First-principles data

PBE+U predicts that monoclinic K1 Li1 Mn1 O2 [C2/m] has a mean atomic volume of 14.1 Å³ per atom.
GGA-PBEsol gives ilmenite AgSbO3 [R-3] a mean atomic volume of 13.6 Å³ per atom. Experimentally, AgSbO3 (Fd-3m) has a volume of 13.44 Å³/atom (298 K, diffraction).
PET-MAD-S 1.6 (machine-learned potential) predicts that rhombohedral ordered InP0.875As0.125 [R3] has a mean atomic volume of 24.0 Å³ per atom.
GGA-PBE gives Na2PdI6 [I4/mmm] a mean atomic volume of 37.6 Å³ per atom.